DFT results

Within r²SCAN, NiCdSb3 (I4mm) is found to have a computed band gap E_g of 0.0 eV. Within LAK, GeZrTi2O8 (Imm2) is found to have an electron effective mass m* of 1.04 m₀. Within GGA-PBEsol, W2MoO9 (Cmmm) (-2% uniaxial strain along [010]) is found to have a computed smallest direct gap of 0.996 eV. Experimentally, unstrained La2Mn2O3Se2 (tetragonal layered, I4/mmm) has an ordered moment of 4.5 μB (for Mn, neutron powder diffraction). Within GGA-PBEsol, La2Mn2O3Se2 (I4/mmm) (-1% strain applied along the [100] axis) is found to have a largest on-site spin moment of 3.586 μB, a strain energy of 0.725 meV/atom and a uniaxial stress (tension positive) of -1.363 GPa.